{"compound": "KNa₂BiBr₆", "space_group": "R3", "system": "(0001) biaxial strain, ε = +0.8%", "method": "HSE06", "calculated Eg^dir [eV]": 4.552, "E(ε) − E(0) [meV atom⁻¹]": 0.327, "mean biaxial stress (tension positive) [GPa]": 0.184}
{"compound": "Al₂NP", "space_group": "P4̄m2", "method": "vdW-DF3-opt2", "remark": "without LO-TO splitting", "highest-frequency Γ mode without LO–TO splitting [cm^-1]": 601}
{"compound": "cubic niobium carbide", "system": "uniaxially strained by +0.75% along [111]", "method": "optB88-vdW", "average DOS within approximately ±0.2 eV of the Fermi level [states/eV per atom]": 0.381, "average vF [10⁵ m/s]": 7.799, "E(ε) − E(0) [meV atom⁻¹]": 0.791, "uniaxial stress (+ tensile, − compressive) [GPa]": 3.054}
{"compound": "magnesium cyanamide (MgCN₂)", "space_group": "I4̄2d", "method": "r2SCAN", "atomic volume [Å3/atom]": 14}
{"compound": "AlB2-type zirconium diboride", "space_group": "P6/mmm", "method": "r2SCAN", "incompressibility [GPa]": 244, "measured": "bulk modulus = 218 GPa"}
{"compound": "HfAu₄Zn", "space_group": "Cmmm", "method": "r2SCAN", "electron-phonon resistivity at 300 K [μΩ-cm]": 22}
{"compound": "TiVMoCu", "space_group": "F-43m", "method": "MACE-MPA-0 (machine-learned potential)", "remark": "without LO-TO splitting", "highest-frequency Γ mode without LO–TO splitting [cm^-1]": 205}
{"compound": "ordered NbAs₀.₂₅P₀.₇₅", "space_group": "C2", "system": "biaxially strained by +1.5% in the (001) plane, cell otherwise fixed", "method": "r2SCAN", "lowest zone-centre optic mode frequency (negative when imaginary) [cm^-1]": 146.5}
{"compound": "A15 V₃Ge", "system": "uniaxially strained by +1.2% along [110]", "method": "HISS", "calculated energy band gap [eV]": 0.0, "measured": "unstrained V3Ge (A15, Pm-3n): band gap = 0 eV (a metal, no gap)"}
{"compound": "YPd3Ga4", "space_group": "P4/mmm", "method": "PET-OMat-S (machine-learned potential)", "atomic volume [Å3/atom]": 19}
{"compound": "KLaO₂", "space_group": "P6₃/mmc", "method": "SevenNet-l3i5 (machine-learned potential)", "lowest zone-centre optic mode frequency (negative when imaginary) [cm^-1]": 35.06}
{"compound": "Zn₄NiAu", "space_group": "P4/mmm", "method": "HSE06", "E_f [eV per atom]": -0.2}
{"compound": "WZnAl₂", "space_group": "I4̄m2", "method": "PBEsol", "remark": "without LO-TO splitting", "highest-frequency Γ mode without LO–TO splitting [cm^-1]": 361}
{"compound": "CaLaNi₂As₂", "space_group": "P3̄m1", "method": "HSE06", "E_f [eV per atom]": -1.1}
{"compound": "AgCuZnSiSe4", "space_group": "I-4", "system": "+0.5% biaxial strain in the (100) plane", "method": "HSE12", "remark": "without LO-TO splitting", "highest-frequency Γ mode without LO–TO splitting [cm^-1]": 422}
{"compound": "Sc₄BSe₃", "space_group": "Cmmm", "method": "r2SCAN", "atomic volume [Å3/atom]": 19}
{"compound": "HfZrTiS6", "space_group": "Cm", "method": "MACE-MPA-0+D3(BJ) (machine-learned potential)", "E_f [eV per atom]": -1.6}
{"compound": "InB₄NAs₄", "space_group": "R3m", "method": "TPSS", "calculated Eg^dir [eV]": 0.222}
{"compound": "Ta₂Ru₃", "space_group": "Fmmm", "method": "r²SCAN+D3(BJ)-ATM", "average DOS within approximately ±0.4 eV of the Fermi level [states/eV per atom]": 0.605}
{"compound": "ordered Sn₀.₅Ge₀.₂Si₀.₃", "space_group": "Imm2", "method": "r2SCAN", "longest center-to-vertex distance in the Si coordination polyhedron [angstrom]": 2.607}
{"compound": "CsCl-type CoSi", "space_group": "Pm-3m", "method": "HSE06", "E_f [eV per atom]": -0.3, "measured": "CoSi (P213): formation enthalpy = -100.4 kJ/mol (298 K)"}
{"compound": "Ga₆P₃Sb₂As", "space_group": "Cm", "method": "HSE06", "E_f [eV per atom]": -0.4}
{"compound": "TiTa₂Nb₃C₃", "space_group": "R3", "method": "PBEsol", "remark": "without LO-TO splitting", "highest-frequency Γ mode without LO–TO splitting [cm^-1]": 675}
{"compound": "LaPt₂Cu", "space_group": "Cmmm", "method": "HSE06", "average DOS within approximately ±0.4 eV of the Fermi level [states/eV per atom]": 0.195}
{"compound": "GeHfO3", "space_group": "P21/m", "method": "mBEEF", "E_f [eV per atom]": -2.7}
{"compound": "V5Al", "space_group": "P4/mmm", "method": "LAK", "average DOS within approximately ±0.2 eV of the Fermi level [states/eV per atom]": 0.938}
{"compound": "InAl₄P₃As₂", "space_group": "I4̄m2", "system": "constrained to the InGa₄P₃As₂ lattice", "method": "r²SCAN+SOC", "calculated Eg^dir [eV]": 1.499}
{"compound": "TaIrNi", "space_group": "Imm2", "method": "HSE06", "remark": "without LO-TO splitting", "highest-frequency Γ mode without LO–TO splitting [cm^-1]": 229}
{"compound": "CuCrO2", "space_group": "Cmcm", "system": "at 6 GPa", "method": "DD-r²SCANH", "net magnetic moment μ [μB/atom]": 0.0}
{"compound": "1T-niobium ditelluride", "space_group": "P3̄m1", "system": "uniaxially strained by -1.5% along [11̄00]", "method": "HSE06+D3(BJ)", "calculated energy band gap [eV]": 0.0, "measured": "unstrained NbTe2 (phase not stated): band gap = 0 eV (metallic, no gap)"}
{"compound": "Ca₂Y₂AgAuTe₆", "space_group": "Amm2", "system": "(001) biaxial strain, ε = -2%", "method": "r2SCAN", "lowest zone-centre optic mode frequency (negative when imaginary) [cm^-1]": 13.78}
{"compound": "rock-salt sodium bromide", "method": "TM", "calculated energy band gap [eV]": 4.5, "measured": "band gap = 7.1 eV"}